Computed values

According to rVV10, W substituting for V in NbVS5 [P21/m] (1 in 4) has a DOS within ~0.4 eV of EF of 0.320 states/eV per atom, a spin polarisation of the electronic states near the Fermi level of 8.84 %, a total magnetic moment per cell of 1.921 Bohr magnetons and a largest local spin magnetic moment μ_spin of 1.065 Bohr magnetons. According to MS1, CaSn₂Te₃ [#71] has a directionally averaged hole effective mass (harmonic mean) of 0.102 m₀. According to r2SCAN+rVV10, the neutral point defect V_N in Mn₂RuC₆N₆ [#162] (30-atom cell, from the pure elements) (remark: doubtful: it includes the strain energy of another functional's geometry) has an E_f of 4.64 eV. At the MACE-MPA-0 (machine-learned potential) level, Sc2Ag3 [I4/mmm] shows a GH of 37.57 GPa, a polycrystalline Young's modulus (Hill) of 98.00 GPa, a second-order elastic constant C11 of 113.2 GPa, a second-order elastic constant C12 of 77.89 GPa, a second-order elastic constant C13 of 66.05 GPa and a second-order elastic constant C33 of 106.9 GPa. At the r²SCAN level, the point defect Ge_Al (next to 2 P and 2 Sb) in Al₃P₂Sb [#119] (1 in 15) shows a cell parameter a of 4.049 Å, a lattice constant c of 17.08 Å, an average distance from the dopant site to its 4 nearest neighbors of 2.579 Å and a change in cell volume per atom of 0.486 %. At the HSEsol level, a MgCd₃SSe₃(010) slab [#8] (8.5 Å film) shows an ionization potential (IP) of 6.59 eV. According to TM, a Fe₄Pt₃Pd₂(001) slab [#12] (15.3 Å film) has a work function of 4.85 eV. According to r²SCAN, the neutral point defect Cuᵢ in HgZn₄Te₅ [#119] (30-atom cell) has a largest displacement of a host atom of 0.200 Å. At the r²SCAN level, Cd₅PbS₆ [#12] shows a bulk elastic modulus of 76 GPa. According to GGA-PBEsol, Zn substituting for Pd (site 1 of 2) in D022 TaPd3 [I4/mmm] (1 in 27) has a DOS within ~0.4 eV of EF of 0.402 states/eV per atom. According to HISS, a MnCoGe(101̄0) slab [#194] (10.4 Å film) (remark: doubtful) has a work function of 4.83 eV. According to GGA-PBEsol, a (110) surface slab of ScPtSn (about 9 Å thick, with Ni for the outermost Pt) has a calculated energy gap of 0.00 eV. According to r²SCAN, ScPd6Ga2 [C2/m] has a cell parameter a of 9.136 Å, a unit-cell edge length b of 4.540 Å, a lattice constant c of 7.921 Å, a ρ of 9.915 g/cm^3, a nearest-neighbor distance averaged over all atoms of 2.546 Å and a lattice parameter β (conventional cell) of 123.0 degrees. According to r²SCAN, the (001) surface of pyrite-type FeTe2 [Pa-3] (6.2 Å film) has a surface energy σ of 0.71 J/m2. According to r2SCAN+D3(BJ)-ATM, the (10-10) surface of LiSnS2 [R-3m] (5.4 Å film) has a surface energy σ of 0.51 J/m2. At the HSEsol level, a TaOsSb(110) slab [#216] (8.7 Å film) shows a calculated energy gap of 0.36 eV. According to r²SCAN, Ca₅SbP₂ [#69] has a cell parameter a of 11.21 Å, a unit-cell edge length b of 11.21 Å and a lattice constant c of 13.77 Å. According to AM05, KCaSbI₆ [#149] has a calculated energy gap of 2.62 eV. According to r²SCAN, the (111) surface of Rh6Al2B [Fm-3m] (4.5 Å film) has a nearest-neighbor distance averaged over all atoms of 2.140 Å, an extent of the slab's atomic coordinates along the surface normal of 2.253 Å and a minimum interatomic distance of 2.011 Å. At the HSEsol level, kaolinite (H₄Al₂Si₂O₉) shows a calculated energy gap of 6.94 eV. According to r²SCAN, the point defect Ga_Zn (site 2 of 3) in Hg₃Zn₃S₂Se₄ [#156] (1 in 12) has a cell parameter a of 4.118 Å, a lattice constant c of 20.52 Å, an average distance from the dopant site to its 4 nearest neighbors of 2.497 Å and a change in cell volume per atom of 0.887 %. According to r²SCAN, Sc₃AsTe₃ [#11] has a minimum interatomic distance of 2.764 Å. At the r²SCAN level, CoCu₅ [#6] shows a cell parameter a of 2.468 Å, a unit-cell edge length b of 4.183 Å, a lattice constant c of 6.748 Å, a ρ of 9.131 g/cm^3, a nearest-neighbor distance averaged over all atoms of 2.468 Å and a mean nearest-neighbour (NN) distance of cobalt for a coordination number of 12 of 2.526 Å. According to GGA-PBEsol, the neutral point defect V_S (site 1 of 2) in a sheet of ZrS₂Br₂ (30-atom cell) has a calculated width of the largest electronic gap close to EF of 1.548 eV and a calculated gap between the highest occupied and lowest unoccupied levels of 1.548 eV. At the r2SCAN+SOC level, a Ti₄TaRu(010) slab [#12] (11.1 Å film) shows a calculated energy gap of 0.00 eV. According to r²SCAN, a neutral In-on-La antisite in CaLa2InO [P4/mmm] (30-atom cell) has a DOS within ~0.4 eV of EF of 0.550 states/eV per atom. At the MS0 level, a PdAu₄Ag₄(110) slab [#139] (12.2 Å film) shows a work function of 4.64 eV. At the optB88-vdW level, La substituting for Sr in Sr2VPO7 [Cm] (1 in 6) (remark: doubtful: it includes the strain energy of another functional's geometry) shows a substitution energy E_sub of 0.06 eV. According to HSE, In₅NP₂Sb₂ [#8] has a DOS within ~0.4 eV of EF of 0.078 states/eV per atom. At the GGA-PBEsol level, the point defect Na_Ba (6-fold site) in gurimite (Ba₃V₂O₈) (1 in 6) shows a total magnetic moment per cell of 1 Bohr magnetons and a largest local spin magnetic moment μ_spin of 0.220 Bohr magnetons. According to HISS, 1T-HfS₂ has a calculated width of the largest electronic gap close to EF of 2.197 eV and a calculated gap between the highest occupied and lowest unoccupied levels of 2.197 eV. In the lab, it shows a band gap of 2.0 eV (1T layered). At the GGA-PBEsol level, the point defect Co_Fe in Fe₂Ni₇ [#189] (1 in 6) shows a cell parameter a of 6.739 Å, a lattice constant c of 2.431 Å, an average distance from the dopant site to its 11 nearest neighbors of 2.426 Å and a change in cell volume per atom of -0.199 %.